Experimentally, PbS0.5Se0.5 (alloy, Fm-3m) has a band gap of 0.33 eV (300 K). We ran HSE06 hybrid DFT on Pb$_{2}$SeS [P4/mmm, no. 123] and found that its calculated band gap is 0.7 eV. We ran r2SCAN+D3(BJ)-ATM on MoBa$_{3}$O$_{6}$ [C2/m, no. 12] ((001) plane strained biaxially by -0.75%) and found that its calculated band gap is 2.3 eV. We ran r2SCAN0 on HgMg$_{3}$Se$_{4}$ [P$\bar{4}$3m, no. 215] and found that its calculated band gap is 3.2 eV. When La$_{2}$Ge$_{2}$Se [R$\bar{3}$m, no. 166] (fixed La$_{2}$Ge$_{2}$Te cell) is calculated with DFT-LDA, the calculated band gap is 0.0 eV. When B$_{4}$AsBi$_{3}$ [I$\bar{4}$2m, no. 121] is calculated with DFT (PBEsol), the calculated band gap is 0.5 eV. We ran OFR2 on Zr$_{3}$HfC$_{2}$As$_{2}$ [P3m1, no. 156] and found that its calculated band gap is 0.0 eV. When In8P3As4Sb [Pm] is calculated with r2SCAN+D3(BJ)-ATM (remark: doubtful: the gap is so narrow that the bands may be crossed or inverted), the calculated band gap is 0.0 eV. When Mg$_{2}$SbAsO$_{6}$ [Cmcm, no. 63] is calculated with HSE06 hybrid DFT, the calculated band gap is 4.4 eV. We ran TPSS on D019 WIr3 [P63/mmc] and found that its calculated band gap is 0.0 eV. When CdGeO3 [R-3] (on the lattice of ZnGeO3) is calculated with optPBE-vdW, the calculated band gap is 2.3 eV. We ran optB88-vdW on Bi$_{2}$CsF$_{7}$ [Cmmm, no. 65] (uniaxial strain ε = +1.5% along [001]) and found that its calculated band gap is 3.7 eV. We ran DFT-LDA on K$_{4}$SSe [C2/m, no. 12] (fixed Tl$_{4}$SSe cell) and found that its calculated band gap is 1.0 eV. We ran HISS+SOC on PtHf$_{3}$S$_{3}$Se$_{5}$ [P3m1, no. 156] ((0001) plane strained biaxially by -2%) and found that its calculated band gap is 0.5 eV. When Si$_{3}$C$_{2}$Ge [Imm2, no. 44] is calculated with HSE06 hybrid DFT, the calculated band gap is 0.0 eV. When In2AlSb3 [C2221] is calculated with HSE12, the calculated band gap is 1.1 eV. As measured, MoMgO4 (C2/m) has a band gap of 4.97 eV (single crystal, optical absorption edge). We ran r2SCAN meta-GGA on MoMgO$_{4}$ [Cmcm, no. 63] and found that its calculated band gap is 4.3 eV. In the lab, CdSe (F-43m) shows a band gap of 1.7 eV (zincblende, 300 K). When zinc-blende CdSe is calculated with HSEsol, the calculated band gap is 1.3 eV. We ran vdW-DF-cx on ZrSeTe [C2/m, no. 12] (uniaxial strain ε = -0.8% along [100]) and found that its calculated band gap is 0.0 eV. When AgPtW [P4/nmm, no. 129] ((001) plane strained biaxially by +1.2%) is calculated with r2SCAN+D3(BJ)-ATM+SOC, the calculated band gap is 0.0 eV. When RbLi2InBr5Cl [P1] (at 2 GPa) is calculated with HSE06 hybrid DFT, the calculated band gap is 4.3 eV. When SnCa$_{3}$Se$_{4}$ [P4/mmm, no. 123] (under 2 GPa) is calculated with HISS, the calculated band gap is 0.7 eV. We ran WC on BiCaO$_{3}$ [R3, no. 146] and found that its calculated band gap is 1.9 eV. We ran r2SCAN meta-GGA on Al$_{3}$P$_{2}$Sb [I$\bar{4}$m2, no. 119] ((001) plane strained biaxially by -2%) and found that its calculated band gap is 0.9 eV. When HgCdO$_{2}$ [P6$_{3}$/mmc, no. 194] is calculated with DD-RSH-CAM+SOC, the calculated band gap is 2.9 eV. When SnAg$_{2}$Au [P3m1, no. 156] is calculated with HSE06 hybrid DFT, the calculated band gap is 0.0 eV. We ran r2SCAN meta-GGA on VGaO$_{4}$ [I4$_{1}$/amd, no. 141] (fixed ScVO$_{4}$ cell) and found that its calculated band gap is 2.6 eV. When GaIn$_{4}$P$_{4}$Sb [Imm2, no. 44] (under 6 GPa) is calculated with HSE06 hybrid DFT, the calculated band gap is 1.2 eV. When WRh3 [P63/mmc] is calculated with SOGGA, the calculated band gap is 0.0 eV. When CdAg$_{2}$GeCl$_{6}$ [R3, no. 146] (fixed Ag$_{2}$PbGeCl$_{6}$ cell) is calculated with r2SCAN meta-GGA, the calculated band gap is 2.8 eV. We ran HSE06 hybrid DFT on Zr2CB [P4mm] and found that its calculated band gap is 0.0 eV. When GaCdAsS [R3m, no. 160] is calculated with rSCAN, the calculated band gap is 1.0 eV. When CuCa$_{3}$Sr [Pm$\bar{3}$m, no. 221] is calculated with r2SCAN+rVV10, the calculated band gap is 0.0 eV.